HSE06 predicts that CuBiOTe (space group P4/nmm) (+1.5% uniaxial strain along [100]) has a computed electronic band gap of 0.41 eV. When unstrained CuBiOTe (P4/nmm) is measured, the band gap is 0.4 eV (optical measurement). MACE-MPA-0 (machine-learned potential) gives Sc6YGaO12 (space group R-3) (remark: without LO-TO splitting) an ω_max(Γ) of 601 cm^-1. PBEsol gives Sr2Co2GaGe (space group P4mm) (cell parameters taken from Sr2Ir2GaGe) a mean nearest-neighbour (NN) spacing of 2.627 Å and an average Co-site bond length (4 nearest neighbors) of 2.391 Å. optPBE-vdW gives AgCu2I4 (space group P-42m) ((001)-plane biaxial strain: -1.2%) (remark: doubtful: the average over energy may be far from the value at the Fermi level itself, and can even change the other way) a density of states within about 0.2 eV of the Fermi energy of 0.773 states/eV per atom. PBEsol predicts that La2Rh4CoNiB2 (space group I4/mmm) has a formation energy from the elements of -0.55 eV atom⁻¹. r²SCAN+D4 gives Al7GaC2O8 (space group Cm) an average electron effective mass of 0.39 m_0. MACE-MPA-0 (machine-learned potential) predicts that YZn2GaAl (space group Imm2) has a lowest optical-branch frequency at the BZ center (negative for an imaginary mode) of 77.27 cm^-1. r2SCAN gives B1 BeTe a computed electronic band gap of 0.00 eV. Measurements on BeTe (F-43m) find a band gap of 2.8 eV (indirect). r2SCAN gives alpha-AgGaO2 (space group R-3m) (-2% uniaxial strain along [0001]) (remark: without LO-TO splitting) an ω_max(Γ) of 698 cm^-1. In the lab, unstrained AgGaO2 (3-layer polytype, R-3m) shows a highest zone-centre phonon of 674 cm⁻¹ (powder, Raman). r2SCAN predicts that Ga4BSb5 (space group Imm2) (remark: without LO-TO splitting) has an ω_max(Γ) of 526 cm^-1. SevenNet-0 (machine-learned potential) gives Ti4AuAg (space group Cmmm) a lowest optical-branch frequency at the BZ center (negative for an imaginary mode) of 80.36 cm^-1. HSE06 gives Ni2Sn3 (space group P-3m1) a formation energy from the elements of -0.08 eV atom⁻¹. r²SCAN+D3(BJ) predicts that Zr3SeTe5 (space group P3m1) ((0001)-plane biaxial strain: +1.6%) has a computed electronic band gap of 0.00 eV. HSE06 predicts that BaAu2In2 (space group I4/mmm) has a bulk modulus B of 54 GPa. r2SCAN gives HgZn3STe3 (space group R3m) (cell parameters taken from HgCd3STe3) a computed electronic band gap of 0.00 eV. PBEsol predicts that Pb2Ag2SeTeF2 (space group P4mm) (remark: without LO-TO splitting) has an ω_max(Γ) of 236 cm^-1. PBEsol predicts that Ca4Zn (space group I4/mmm) has a density of states within about 0.2 eV of the Fermi energy of 1.032 states/eV per atom, a Hill shear modulus of 14.03 GPa, a VRH Young's modulus of 34.86 GPa, a C11 of 46.23 GPa, a C12 of 6.92 GPa and a C13 of 15.63 GPa. PBEsol gives Ti2AlSb3 (space group P-4m2) a basal-plane ρλ of 14.82 10⁻¹⁶ Ω m², an out-of-plane (c-axis) ρλ product of 88.88 10⁻¹⁶ Ω m², a Hill-averaged Poisson ratio of 0.203, a longitudinal sound velocity vl (polycrystalline) of 5.433 km/s, a transverse elastic wave velocity in the polycrystal of 3.315 km/s and an elastic-constant Debye temperature TD of 402.8 K. rVV10 gives VPb2Br6 (space group C2/m) a volume per atom of 30.1 Å^3/atom. rVV10 gives SnWMoS6 (space group Cm) (+1% strain applied along the [010] axis) a lowest optical-branch frequency at the BZ center (negative for an imaginary mode) of 38.08 cm^-1. SevenNet-0 (machine-learned potential) gives VRuCoSi3 (space group R3m) a bulk modulus B of 184 GPa. PBEsol predicts that Hg3S2Se (space group R3m) has a bulk modulus B of 57 GPa. LDA gives LuRu3B (space group Pm-3m) a volume per atom of 13.8 Å^3/atom. r2SCAN gives LiNbO2 (space group P6_3/mmc) (under biaxial strain of +2% in the (10-10) plane, other dimensions fixed) a strain energy of 8.918 meV/atom and a mean in-plane stress σ∥ (positive = tensile) of 7.136 GPa. DD-r²SCANH predicts that Ge3P4 (space group P31c) has a computed electronic band gap of 1.13 eV. r²SCAN+D4 predicts that CdBiO2Cl (space group P2_1/m) has a low-frequency dielectric constant of 15.0. LDA gives Cs4TlI4Cl (space group I4) (-0.8% uniaxial strain along [100]) a computed electronic band gap of 3.51 eV. LDA gives MoP (space group P-6m2) (+1.6% uniaxial strain along [1-100]) a computed electronic band gap of 0.00 eV. In the lab, unstrained MoP (P-6m2) shows a band gap of 0 eV (a metal, no gap). HSE06 predicts that Y2PtCu (space group P4/mmm) has a computed electronic band gap of 0.00 eV. SevenNet-l3i5 (machine-learned potential) gives MgLaCu2 (space group Fm-3m) a formation energy from the elements of -0.17 eV atom⁻¹. PBEsol predicts that LiHg2TlS4 (space group I-42m) has a C33 of 58.26 GPa, a C44 of 22.32 GPa, a Hill-averaged Poisson ratio of 0.357, a longitudinal sound velocity vl (polycrystalline) of 3.189 km/s, a transverse elastic wave velocity in the polycrystal of 1.505 km/s and an elastic-constant Debye temperature TD of 174.0 K. optB88-vdW gives MgHg2Zn3Te6 (space group P3m1) a volume per atom of 32.4 Å^3/atom.